Simulation summary

Calculations on BaCu3O4 (space group Pm-3n, no. 223) with r²SCAN yield a volume of 12.6 Å³ per atom. In the lab, BaCu3O4 (Cmmm) shows a volume of 14.80 Å³/atom (diffraction).
With HSE, we obtain for CaMgGe (space group P4/nmm, no. 129) a volume of 23.8 Å³ per atom.
With TPSS, we obtain for PbSnO3 (space group P4mm, no. 99) a volume of 13.9 Å³ per atom. Experiment gives PbSnO3 (Fd-3m) a volume of 15.39 Å³/atom (diffraction).
Calculations on layered alpha-LiAlO2 with GGA-PBEsol yield a volume of 8.0 Å³ per atom. As measured, LiAlO2 (P41212) has a volume of 10.52 Å³/atom (diffraction).